Calculated properties

rev-vdW-DF2 run on trigonal SnTi2Te3Se3 (P3m1) finished: average DOS within approximately ±0.2 eV of the Fermi level = 0.465 states/eV per atom
DFT (PBEsol) run on cubic perovskite TlNiF3, (110) plane strained biaxially by +2%, remaining dimensions unchanged finished: E_strain = 6.436 meV per atom, ⟨σ_∥⟩ (tension positive) = 3.686 GPa
DFT (PBEsol) run on monoclinic Cr2TiNbN4 (Cm) finished: net magnetization = 0.00 μB/atom
MS-B86bl run on trigonal PbHgSSe (P3m1) finished: heat of formation = -0.17 eV atom⁻¹
SOGGA run on In4C2SSe (I-4) (remark: without LO-TO splitting) finished: highest phonon wavenumber at q = 0 (without LO–TO splitting) = 622 cm^-1
DFT (PBEsol) run on Ag2HgSiSe3Te (Cm), +1.5% biaxial strain in the (010) plane finished: calculated bandgap = 0.00 eV
DFT-LDA run on Fe2Ru9Cu (P4/mmm), -1.5% biaxial strain in the (001) plane finished: average DOS within approximately ±0.4 eV of the Fermi level = 1.141 states/eV per atom, max. atomic spin moment m_s = 0.000 μ_B
CHGNet 0.3.0 (machine-learned potential) run on U3O8 (Cmmm), +0.75% biaxial strain in the (010) plane finished: V/N = 15.6 Å^3/atom [lab value: unstrained U3O8 (C222): volume = 15.08 Å³/atom (diffraction)]
DFT (PBEsol) run on tetragonal PtAlIn (P4/nmm) finished: average DOS within approximately ±0.2 eV of the Fermi level = 0.383 states/eV per atom
DFT (r2SCAN) run on RhCoNi2Ag2 (Cm) (remark: doubtful: it relaxed to a cell whose proportions differ from the given one's by over 8%) finished: net magnetization = 0.71 μB/atom
DFT (PBEsol) run on hexagonal BaSb (P63/mmc) finished: V/N = 41.4 Å^3/atom
rev-vdW-DF2 run on trigonal HfZrTaTe6 (P3m1) finished: V/N = 28.5 Å^3/atom
DFT (r2SCAN) run on ReMn2Ga (Fm-3m) finished: ν_VRH = 0.298, longitudinal acoustic velocity (polycrystalline average) = 6.065 km s⁻¹, transverse elastic wave velocity in the polycrystal = 3.254 km s⁻¹, θ_D^el = 469.7 K
N12 run on tetragonal Hf5Mn4Cu (P4/mmm) finished: heat of formation = -0.22 eV atom⁻¹
DFT (r2SCAN) run on WC-type MoN finished: V/N = 10.1 Å^3/atom [lab value: MoN (P63mc): volume = 10.01 Å³/atom (diffraction)]
r²SCAN+D3(BJ) run on orthorhombic C4H12Si (Pnma), under 6 GPa pressure finished: average electron effective mass = 0.61 m_e
rMS-RPBEl run on hexagonal YZnPb (P63/mmc), (11-20) plane strained biaxially by -2.25% finished: average DOS within approximately ±0.4 eV of the Fermi level = 0.189 states/eV per atom
M06-SX run on KInSe2 (I-42d) finished: calculated E_g (direct) = 2.364 eV [lab value: KInSe2 (C2/c): optical gap = 2.71 eV (at an unstated temperature, from a Tauc plot of absorption, on a film)]
DFT (r2SCAN) run on monoclinic GaB3NP3 (Pm) finished: heat of formation = -0.11 eV atom⁻¹
DFT (PBEsol) run on rhombohedral NaCdF3 (R3c), under uniaxial strain of -1% in the [11-20] direction finished: strong-absorption edge at α = 10 × 10⁴ cm⁻¹ = 4.841 eV, reflectance at 589 nm = 4.413 %, refractive index n (λ = 589 nm) = 1.532, k at 589 nm = 0.000, refractive index n (λ = 193 nm) = 1.623, k at 193 nm = 0.486
hybrid DFT (HSE06) run on orthorhombic Pb3O4 (Pbam), under uniaxial strain of +1% in the [100] direction finished: average electron effective mass = 0.47 m_e
PBEsol+DMFT run on Ti2MnFePd2Al2 (P-4m2) finished: calculated bandgap = 0.00 eV
DFT (PBEsol) run on rhombohedral MgCd2Hg2S5 (R3m) finished: hole conductivity effective mass (directional harmonic mean) = 0.180 m_e
hybrid DFT (HSE06) run on rhombohedral LiLa2FeO6 (R-3), under uniaxial strain of -0.75% in the [0001] direction (remark: not the ground state) finished: hole conductivity effective mass (directional harmonic mean) = 1.507 m_e, max. atomic spin moment m_s = 2.708 μ_B, E_strain = 0.451 meV per atom, uniaxial stress σ (positive in tension) = -1.726 GPa